Simulation summary

compound; space group; theory; remark; result; measured
Co2MnMo; F-43m, No. 216; DFT-r2SCAN; -; "largest local moment 3.04 μ_B; magnetization 1.50 T; absolute DOS spin polarization at EF 25 %; FM stabilisation energy against the most favourable competing order 86 meV per magnetic atom"; -
Al2FeTe6Zn; P1, No. 1; r2SCAN+rVV10; -; "largest local moment 3.31 μ_B; magnetization 0.00 T; FM stabilisation energy against the most favourable competing order -96 meV per magnetic atom"; -
Zn5Co2O8; R3m; r2SCAN+U; the magnetic order is undecided; "largest local moment 3.03 μ_B; magnetization 0.00 T"; -
AlFe2Sn; P-3m1, No. 164; DFT-r2SCAN; the magnetic order is undecided; "largest local moment 2.61 μ_B; magnetization 0.87 T; absolute DOS spin polarization at EF 10 %; FM stabilisation energy against the most favourable competing order 0.0 meV per magnetic atom"; -
CoHfPd2; P4/mmm, No. 123; DFT-PBEsol; -; "largest local moment 0.85 μ_B; magnetization 0.15 T; absolute DOS spin polarization at EF 87 %; FM stabilisation energy against the most favourable competing order 26 meV per magnetic atom"; -
NH4Cu2F5·NH3; Cc, No. 9; r2SCAN+rVV10; -; "largest local moment 0.76 μ_B; magnetization 0.00 T; FM stabilisation energy against the most favourable competing order -56 meV per magnetic atom"; -
HfMnZn2; P3m1, No. 156; DFT-r2SCAN; -; "largest local moment 3.95 μ_B; magnetization 0.49 T; absolute DOS spin polarization at EF 24 %; FM stabilisation energy against the most favourable competing order 9 meV per magnetic atom"; -
BaNS4V3; Pmmn, No. 59; DFT-r2SCAN; -; "largest local moment 1.59 μ_B; magnetization 0.00 T; FM stabilisation energy against the most favourable competing order -34 meV per magnetic atom"; -
AlCr3Fe5NNi3O15; Cm, No. 8; DFT-r2SCAN; -; "largest local moment 3.77 μ_B; FM stabilisation energy against the most favourable competing order -232.4 meV per magnetic atom"; -
full-Heusler Co2GaV; -; DFT-r2SCAN; -; "largest local moment 1.12 μ_B; magnetization 0.50 T; absolute DOS spin polarization at EF 100 %; FM stabilisation energy against the most favourable competing order 102 meV per magnetic atom"; saturation moment per atom 0.487 μB (at 4.2 or 5 K)
Fe5Pt2; R-3m; DFT-r2SCAN; -; "largest local moment 3.12 μ_B; magnetization 2.02 T; absolute DOS spin polarization at EF 57 %; FM stabilisation energy against the most favourable competing order 67 meV per magnetic atom"; -
CsFe(O2)2; I41/a; r2SCAN+U; -; "largest local moment 3.77 μ_B; magnetization 0.00 T; FM stabilisation energy against the most favourable competing order -131 meV per magnetic atom"; -
Ni2TiSiO6; P21/c; r2SCAN+U; -; "largest local moment 1.69 μ_B; magnetization 0.00 T; FM stabilisation energy against the most favourable competing order -1 meV per magnetic atom"; -
Magnéli phase O13V7; -; DFT-r2SCAN; -; "largest local moment 1.21 μ_B; magnetization 0.53 T; absolute DOS spin polarization at EF 100 %; FM stabilisation energy against the most favourable competing order 18 meV per magnetic atom"; -
CaFeN2; I-42d, No. 122; DFT-r2SCAN; -; "largest local moment 2.41 μ_B; magnetization 0.00 T; FM stabilisation energy against the most favourable competing order -397 meV per magnetic atom"; -
Ti2O3 (titanium(III) oxide); P21, No. 4; r2SCAN+U; -; "largest local moment 0.72 μ_B; magnetization 0.42 T; FM stabilisation energy against the most favourable competing order 5 meV per magnetic atom"; -
MnO5SiY; C2/c, No. 15; DFT-r2SCAN; -; "largest local moment 3.13 μ_B; magnetization 0.00 T; FM stabilisation energy against the most favourable competing order -9 meV per magnetic atom"; -
CoPd2Se2; Ibam; DFT-r2SCAN; -; "largest local moment 1.02 μ_B; magnetization 0.00 T; absolute DOS spin polarization at EF 0.00 %; FM stabilisation energy against the most favourable competing order -17 meV per magnetic atom"; -
AuGaTi2; Pmm2, No. 25; DFT-r2SCAN; the magnetic order is undecided; "largest local moment 0.98 μ_B; magnetization 0.00 T; absolute DOS spin polarization at EF 0.00 %; FM stabilisation energy against the most favourable competing order -4 meV per magnetic atom"; -
La2NiMnO6 (lanthanum nickel manganite); P21/m, No. 11; r2SCAN+U; -; "largest local moment 2.70 μ_B; magnetization 0.00 T; FM stabilisation energy against the most favourable competing order -7 meV per magnetic atom"; "La2NiMnO6 (P21/c): saturation moment per atom 0.42 μB (polycrystal, magnetization at 5 K); La2NiMnO6 (double perovskite): ordered moment 3 μB (ceramic, for Mn, neutron diffraction)"
Co2IrO4; Pbca, No. 61; r2SCAN+U; -; "largest local moment 2.43 μ_B; magnetization 0.00 T; FM stabilisation energy against the most favourable competing order -31 meV per magnetic atom"; -
Hg2O7Ru2 pyrochlore; -; r2SCAN+rVV10; -; "largest local moment 1.29 μ_B; magnetization 0.00 T; FM stabilisation energy against the most favourable competing order -121.3 meV per magnetic atom"; -
NbO6Sr2V; I41/amd, No. 141; DFT-r2SCAN; -; "largest local moment 1.29 μ_B; magnetization 0.00 T; FM stabilisation energy against the most favourable competing order -83 meV per magnetic atom"; -
BaSc2Sn3; P-1, No. 2; DFT-r2SCAN; the magnetic order is undecided; "largest local moment 0.14 μ_B; magnetization 0.00 T; absolute DOS spin polarization at EF 0.00 %; FM stabilisation energy against the most favourable competing order 0.0 meV per magnetic atom"; -